| Compound | Space group | System | Functional | Calculated minimum vertical band gap [eV] | measured |
|---|---|---|---|---|---|
| cubic stannous telluride | - | (001)-oriented surface, thickness t = 12.6 Å | HSEsol | 0.583 | bulk SnTe (Fm-3m): band gap = 0.18 eV |
| InGaAlN₃ | P2₁ | (001)-oriented surface, thickness t = 4.9 Å | HSE06@PBE | 2.484 | - |
| Cs₂SnBr₂I₄ | Imm2 | (110)-oriented surface, thickness t = 13.2 Å | HSE06@PBE | 1.329 | Cs2SnBr2I4 (alloy, Fm-3m): band gap = 1.4 eV (film, from diffuse reflectance spectra) |
| GeSb₂SeTe₃ | Cm | 2D sheet, 1L nanosheet | HSE06@PBE | 0.766 | - |
| yttrium trichloride | C2/m | - | r²SCAN+D3(BJ) | 5.177 | - |
| NaBeAs | P6₃/mmc | (112̄0)-oriented surface, thickness t = 9.6 Å | SCAN | 1.921 | - |
| Hf₃ZrSSe₇ | Cm | 2D sheet, 2L | PBE+D3(BJ) | 0.420 | - |
| 2H-CuScO2 | P63/mmc | (11-20) surface, 6.5 Å film | PBE | 2.271 | bulk CuScO2 (3-layer polytype, R-3m): optical gap = 3.88 eV (powder, UV-vis absorption spectra) |
| Al3P2As | P3m1 | - | HSE06@PBE | 3.220 | - |
| LiMgAs | F-43m | (110) surface, 4.4 Å film | PBE | 1.655 | - |
| scheelite-type strontium molybdate(VI) | - | - | PBE0@PBE | 6.266 | - |
| TaVO5 | P21/m | (010) surface, 7.4 Å film | LDA | 1.712 | - |
| SrCd2P2 | - | (0001) film, about 15 Å thick (on the ordered crystal's own axes), with Pb for the outermost Cd | PBE | 0.352 | - |
| ordered GaSe₀.₅S₀.₅ | Cm | 2D sheet, 4L | PBE+D3(BJ) | 1.331 | - |
| BiSb₃Te₆ | Pm | 2D sheet, 1L nanosheet | PBEsol+D3(BJ) | 0.916 | bulk BiSb3Te6 (alloy, R-3m): band gap = 0.17 eV (FTIR absorption edge) |
| boron nitride | P6̄m2 | - | HSE06@PBE | 5.856 | BN (hexagonal (h-BN), P63/mmc): smallest direct gap = 6.45 eV (film, doped, 300 K, photocurrent excitation spectroscopy) |
| γ-InSe | R3m | sheet, 1 layer | LDA | 1.539 | bulk InSe (rhombohedral, R3m): smallest direct gap = 1.35 eV |
| rock-salt sodium fluoride | - | (001)-oriented surface, thickness t = 13.9 Å | HSE06@PBE | 7.760 | bulk NaF (Fm-3m): band gap = 11.5 eV |
| tungsten(IV) sulfide | P6₃/mmc | - | PBE | 1.888 | smallest direct gap = 1.97 eV (roughly, as the A exciton's energy, at an unstated temperature, by spectroscopic ellipsometry, on exfoliated multilayer flakes) |
| InAl2As3 | Imm2 | (010) surface, 18.7 Å film | HSEsol | 1.806 | - |
| magnesium metasilicate | C2/m | (100)-oriented surface, thickness t = 20.7 Å | HSE06@PBE | 5.138 | bulk MgSiO3 (enstatite, Pbca): band gap = 8.8 eV (300 K, normal-incidence specular reflectance) |
| GeSb₂S₂Te₂ | R3m | 2D sheet, 1L nanosheet | HSE06 | 1.030 | - |
| NbVO₅ | Cm | - | HSE06 | 3.459 | - |
| SnPtS4 | P2/m | sheet, 2 layers | LDA | 1.309 | - |